MACE-MPA-0 (machine-learned potential) predicts that Ca3Al (P-6m2, #187) has a volume of 35.6 Å³ per atom.

PET-OMat-S (machine-learned potential) gives Ca2La2Ru (P4/mmm) a volume of 35.7 Å³ per atom.

MACE-MPA-0 (machine-learned potential) predicts that SrNiP (P-6m2, #187) has a volume of 20.1 Å³ per atom.

EAM (force field) predicts that hcp platinum (P63/mmc, #194) has a volume of 15.2 Å³ per atom. Experimentally, Pt (Fm-3m) has a volume of 15.09 Å³/atom (diffraction).

MACE-MPA-0 (machine-learned potential) predicts that CsNa4CuO2Se (P4/mmm) has a volume of 23.9 Å³ per atom.

DFT-r2SCAN gives MoPdNi2Ge2 (P4mm, #99) (-1% [001] uniaxial strain) a volume of 13.5 Å³ per atom.

DFT-r2SCAN gives MgLa2GaN (P4/mmm) a volume of 22.8 Å³ per atom.

DFT-r2SCAN predicts that Sc2InGaO6 (P-3m1, #164) (at a pressure of 1.5 GPa) has a volume of 12.1 Å³ per atom.

PET-MAD-S 1.6 (machine-learned potential) gives In4As2PSb (I-4, #82) (+2% equibiaxial strain in (001)) a volume of 29.7 Å³ per atom.

DFT-PBEsol predicts that LuTaSe4 (C2/c, #15) has a volume of 23.3 Å³ per atom.

DFT-r2SCAN gives Cu3SnTe4 (I-42m, #121) a volume of 27.6 Å³ per atom.

DFT (LDA) gives ordered GaBr0.5Cl0.5 (Amm2, #38) (remark: doubtful: it relaxed to a cell whose proportions differ from the given one's by over 8%) a volume of 25.6 Å³ per atom.

mBEEF predicts that Ba3MoO6 (R-3, #148) has a volume of 18.5 Å³ per atom.

DFT-PBEsol gives ZrAgGa (Amm2, #38) a volume of 17.8 Å³ per atom.

DFT-PBEsol predicts that Hf2ZrGa3Al6 (Fmmm) has a volume of 17.0 Å³ per atom.

DFT-PBEsol gives ordered CdS0.6Te0.4 (Imm2, #44) a volume of 28.1 Å³ per atom.